{"formula": "alpha-GeSe", "case": "uniaxial [010] strain of -1%", "xc": "sX-LDA", "calculated smallest valence-to-conduction band gap at the same k-point [eV]": 1.066, "observed": "unstrained GeSe (orthorhombic layered, Pnma): smallest direct gap 1.21 eV (300 K, photoreflectance)"}
{"formula": "ordered Mg0.25Hg0.25Zn0.5Se", "sg": "I-42m, tetragonal", "xc": "GGA-PBEsol", "remark": "doubtful", "static εr": 11.7}
{"formula": "delafossite CuInO2", "case": "+3.6% shear deformation between [11-20] and [1-100]", "xc": "r²SCAN", "calculated smallest valence-to-conduction band gap at the same k-point [eV]": 1.166}
{"formula": "KLaZr2O6", "sg": "P4/mmm", "xc": "DD-r2SCANH", "calculated smallest valence-to-conduction band gap at the same k-point [eV]": 5.589}
{"formula": "BaMgPt2Zn", "sg": "I-4m2", "xc": "PET-MAD-S 1.6 (machine-learned potential)", "lowest optical phonon frequency at Γ (imaginary shown as negative) [cm-1]": 83.23}
{"formula": "ordered Cd0.5Zn0.5AlInO4", "sg": "Cm, monoclinic", "xc": "HSE", "volume [Å3/atom]": 11.7}
{"formula": "Hf2SiP3", "sg": "P-4m2, tetragonal", "xc": "MACE-MPA-0 (machine-learned potential)", "volume [Å3/atom]": 16.5}
{"formula": "LaNi2P2", "sg": "I4/mmm, tetragonal", "case": "under 7.5 GPa pressure", "xc": "HSE", "volume [Å3/atom]": 14.4, "observed": "LaNi2P2 (I4/mmm) at ambient pressure: volume 15.47 Å³/atom (diffraction)"}